In the lab, K2Ca(CO3)2 (R-3m) shows a bulk modulus of 48.8 GPa (single crystal, 298 K, single-crystal synchrotron XRD in helium to 6 GPa). K2Ca(CO3)2 [R-3m] was studied in HSEsol, Reuss's bound, as under hydrostatic pressure, where its bulk modulus equals 47 GPa.

When FeOCl (Pmmn) is measured, the bulk modulus is 45 GPa (FeOCl type, 6 K, XRD equation of state). FeOCl [Pmmn] was studied in r2SCAN+D4, where its bulk modulus equals 41 GPa.

When Ge3N4 (Fd-3m) is measured, the bulk modulus is 322 GPa (laser ultrasonics). Within r2SCAN+D4, spinel Ge3N4 is found to have a bulk modulus of 252 GPa.

Within PBE+D3, spinel-type K2CdC4N4 is found to have a bulk modulus of 15 GPa.

A15 Cr3Si was studied in vdW-DF2, where its bulk modulus equals 219 GPa.

Measurements on Bi12SiO20 (I23) find a bulk modulus of 63 GPa (powder, synchrotron X-ray diffraction under pressure). Within vdW-DF-cx, sillenite Bi12SiO20 is found to have a bulk modulus of 66 GPa.

In experiments on FeSO4·H2O (C2/c), the bulk modulus is 45.2 GPa (high-pressure XRD). szomolnokite (FeSO4·H2O) [C2/c] was studied in LAK, where its bulk modulus equals 54 GPa.

In experiments on LaRu4Sb12 (Im-3), the bulk modulus is 98 GPa. Within PBE0, the lanthanum ruthenium antimonide LaRu4Sb12 [No. 204] is found to have a bulk modulus of 112 GPa.

As measured, Cr (Im-3m) has a bulk modulus of 160.2 GPa. α-Cr was studied in DFT (PBE), where its bulk modulus equals 186 GPa.

Within optB88-vdW, the niobium selenide NbSe3 [No. 11] is found to have a bulk modulus of 43 GPa.

As measured, BaMgF4 (Cmc21) has a bulk modulus of 60.65 GPa (orthorhombic, 293 K, adiabatic, Hill average of single-crystal constants, ultrasonic pulse). Within r2SCAN0, the barium magnesium fluoride BaMgF4 [No. 36] is found to have a bulk modulus of 63 GPa.

Experiment gives GdAl2 (Fd-3m) a bulk modulus of 78 GPa. GdAl2 intermetallic [No. 227] was studied in rev-vdW-DF2, where its bulk modulus equals 78 GPa.

In experiments on HgSe (F-43m), the bulk modulus is 51.6 GPa (zinc blende, high-pressure elastic constant measurement). Within HSEsol, zinc-blende HgSe [F-43m] is found to have a bulk modulus of 56 GPa.

When NaNO2 (Imm2) is measured, the bulk modulus is 21.9 GPa (single crystal, X-ray diffraction in a diamond anvil cell). NaNO2 [Imm2] was studied in HSEsol, Reuss's bound, as under hydrostatic pressure, where its bulk modulus equals 27 GPa.

In the lab, CuGaS2 (I-42d) shows a bulk modulus of 96 GPa (chalcopyrite). chalcopyrite CuGaS2 [I-42d] was studied in SCAN, where its bulk modulus equals 88 GPa.

In experiments on TiMgO3 (R-3), the bulk modulus is 161 GPa (single crystal, high-pressure single-crystal X-ray diffraction). geikielite (TiMgO3) was studied in HSE06+D3, where its bulk modulus equals 193 GPa.

In experiments on ZnS (F-43m), the bulk modulus is 77.1 GPa. Within optB86b-vdW, zinc-blende ZnS [No. 216] is found to have a bulk modulus of 74 GPa.

Within revTPSS, orthorhombic CoP is found to have a bulk modulus of 222 GPa.

In the lab, Cs2CuCl4 (Pnma) shows a bulk modulus of 15 GPa. the cesium copper chloride Cs2CuCl4 [No. 62] was studied in r2SCAN+U+rVV10, where its bulk modulus equals 17 GPa.

LaPdBi [F-43m] was studied in rev-vdW-DF2, where its bulk modulus equals 75 GPa.

Within RPBE, monoclinic Cu2GeS3 [No. 9] is found to have a bulk modulus of 62 GPa.

In experiments on InSb (F-43m), the bulk modulus is 48.3 GPa (zincblende). zinc-blende InSb was studied in PET-MAD, Reuss's bound at 300 K, on a structure that the potential relaxed and DFT didn't, where its bulk modulus equals 44 GPa.

In experiments on ZnSe (F-43m), the bulk modulus is 61.8 GPa. zinc-blende ZnSe [No. 216] was studied in PET-OMAD, Reuss's bound at 300 K, on a structure that the potential relaxed and DFT didn't, where its bulk modulus equals 60 GPa.

body-centered orthorhombic BeH2 was studied in B3LYP, where its bulk modulus equals 22 GPa.

Experimentally, SnNiTi (F-43m) has a bulk modulus of 124.9 GPa. half-Heusler SnNiTi [No. 216] was studied in optB88-vdW, where its bulk modulus equals 126 GPa.

Experimentally, MgWO4 (P2/c) has a bulk modulus of 160 GPa (wolframite, powder, high-pressure x-ray diffraction). wolframite-type MgWO4 [P2/c] was studied in PBE+D3, under hydrostatic pressure, where its bulk modulus equals 141 GPa.

Within HSE06 hybrid DFT, the barium manganese phosphide BaMn2P2 [No. 139] is found to have a bulk modulus of 52 GPa.

In experiments on Cr2Ti (P63/mmc), the bulk modulus is 159 GPa (C14). Within optB88-vdW, C14 Cr2Ti is found to have a bulk modulus of 202 GPa.

In the lab, NaOsO3 (Pnma) shows a bulk modulus of 152 GPa (orthorhombic perovskite, synchrotron XRD compression to 41 GPa). Within r2SCANh, the sodium osmium oxide NaOsO3 [No. 62] is found to have a bulk modulus of 173 GPa.

spinel-type K2ZnC4N4 was studied in HSEsol, where its bulk modulus equals 18 GPa.

Rb2CuCl4 [Cmce] was studied in vdW-DF-cx, Reuss's bound, as under hydrostatic pressure, where its bulk modulus equals 15 GPa.

In experiments on Au (Fm-3m), the bulk modulus is 166 GPa (fcc). Within optB86b-vdW, fcc Au is found to have a bulk modulus of 157 GPa.